First-principles data

Calculations on TaRhCu2 [I-4m2] with DFT-r2SCAN yield a lightness in the CIE L*a*b* color space of 78, a CIE a* of -1, a CIE b* of 1 and a colour coordinate C* (CIELAB) of 2.

Calculations on La4AsP2N [Cmcm, orthorhombic] with r²SCAN+rVV10 shifted to the HSE06 gap yield a n∞ of 3.45, a high-frequency dielectric constant ε∞ of 11.9, an optical constant n at 589 nm of 3.55, a long-wavelength refractive-index anisotropy of 0.341, a Δn at 589 nm of 0.533 and a photon energy hν at the 1 per micron onset of direct absorption of 0.58 eV.

With DFT-r2SCAN, we obtain for Mn12Ge4N3 [P4/m, tetragonal] a Mn 3d orbital occupancy per atom of 5.6, an occupied Mn 3d band center relative to the Fermi level of -3.29 eV, a Ge 4s orbital occupancy per atom of 1.6, an occupied Ge 4s band center relative to the Fermi level of -9.39 eV, a Ge 4p orbital occupancy per atom of 3.5 and an occupied Ge 4p band center relative to the Fermi level of -3.65 eV.

With DFT-r2SCAN, we obtain for Li2PbGeS4 [I-42m] a r2SCAN gap without SOC of 2.64 eV. Experiment gives it a band gap of 2.41 eV.

With DFT-r2SCAN, we obtain for PtRhZr4 [Cmmm, orthorhombic] a 4d-projected local density of states at the Fermi level per eV per zirconium atom of 0.58, a 4d-projected local density of states at the Fermi level per eV per rhodium atom of 0.39 and a 5d-projected local density of states at the Fermi level per eV per platinum atom of 0.28.

With DFT-HSE06, we obtain for Bi2SbS4Br [C2/m, monoclinic] a calculated band-gap energy of 0.6 eV.

With r²SCAN+U shifted to the HSE06 gap, we obtain for Sr3V5O12 [I41/acd] a direct optical absorption coefficient α at λ = 589 nm of 11 per μm and a η_max of an ideal 0.5 μm thick solar cell (direct transitions only) of 21.6 %.

Calculations on Al4Ni2LuLa [Amm2, orthorhombic] with DFT-r2SCAN yield an absolute value of the nuclear quadrupole coupling constant of lutetium of 1710 MHz and a max. NQR freq. (Lu) of 349 MHz.

With DFT-r2SCAN, we obtain for V4AgSe8 [C2/m, monoclinic] a nearest-neighbour V–Se distance of 2.44 Å and a nearest-neighbour Ag–Se distance of 2.71 Å.

With DFT-r2SCAN, we obtain for ordered Cs1.5Na0.5AgH3 [P-3m1, trigonal] a calculated Eg^dir of 2.44 eV.

With DFT-r2SCAN, we obtain for Pt4Sr2Ge3P [P-4m2, tetragonal] a volume-normalised absorption cross-section of a small spherical particle in water over 400–700 nm of 28 μm²/μm³ and a volume-normalised absorption cross-section of a small spherical particle in water over 700–1350 nm of 5.2 μm²/μm³.

With DFT-HSE06, we obtain for Zn3Ca4F14 [P-62m, hexagonal] a calculated Eg^dir of 7.60 eV and a calculated Eg^SOC of 7.51 eV.